| crystal | space group | system | lab value | theory | remark | result |
|---|---|---|---|---|---|---|
| ordered GaP0.5Sb0.5 | P3m1 | (0001) biaxial strain, ε = +2% | - | BLYP | - | electronic density of states near the Fermi level (within about 0.2 eV) 0.078 states/eV per atom; ΔE vs. the undeformed cell 7.258 meV/atom; direction-averaged in-plane stress σip (positive for tension) 1.985 GPa |
| MoP2 | C2/m | +3.38% shear strain between [010] and [001] | - | optB88-vdW | - | electronic density of states near the Fermi level (within about 0.2 eV) 0.237 states/eV per atom |
| CdSnO2 | P4/nmm | - | - | r²SCAN+rVV10 | - | electron effective mass m* 0.45 m0 |
| L12 lanthanum tristannide | - | - | Young's modulus = 64 GPa (nanoindentation), C11 = 70.5 GPa (295 K, inelastic neutron scattering), C12 = 42 GPa (295 K, inelastic neutron scattering), C44 = 33.5 GPa (295 K, inelastic neutron scattering) | r²SCAN | - | G_Hill 29.45 GPa; E_Hill 75.70 GPa; C11 86.86 GPa; C12 44.78 GPa; C44 36.88 GPa; Voigt-Reuss-Hill Poisson ratio ν_VRH 0.285 |
| rock-salt ZnO | Fm-3m | - | ZnO (P63mc): volume = 11.90 Å³/atom (293 K, diffraction) | PBEsol | - | average volume per atom 9.8 A^3/atom |
| BiSbTe3 | - | sheet | - | PBEsol | - | electron effective mass m* 0.09 m0 |
| Li3Fe3PdO8 | R-3m | (0001) biaxial strain, ε = +1.6% | - | LDA | - | computed energy band gap 0.00 eV |
| ordered SnSr0.5Ca0.5Nb2O6 | I4/mmm | - | - | r²SCAN | - | electronic density of states near the Fermi level (within about 0.4 eV) 0.289 states/eV per atom |
| Hf4N3 | I4/mmm | - | - | SevenNet-0 (machine-learned potential) | - | average volume per atom 13.3 A^3/atom |
| BaNi2GeAs | C2/m | ordered, space group C2/m, 44% unlike pairs | - | PBEsol | - | average volume per atom 19.6 A^3/atom |
| CsGaO2 | Fd-3m | at 10 gigapascals | - | r²SCAN | - | computed smallest direct gap 4.619 eV |
| CdSrCrBiSe6 | F-43m | - | - | PBE | - | computed energy band gap 0.00 eV |
| Y2CuO4 | I4/mmm | at 2 gigapascals | - | PBEsol | - | ΔV/V0 -1.254 % |
| ZrGeSiO6 | P2 | - | - | PBEsol | - | enthalpy of formation -2.58 eV atom⁻¹ |
| SnCdSeTe | Cm | - | - | RPBE | - | electronic density of states near the Fermi level (within about 0.2 eV) 0.102 states/eV per atom |
| ordered In0.5Ga0.5Se0.5Te0.5 | P3m1 | - | - | LDA | doubtful: it includes the strain energy of another functional's geometry | enthalpy of formation -0.37 eV atom⁻¹ |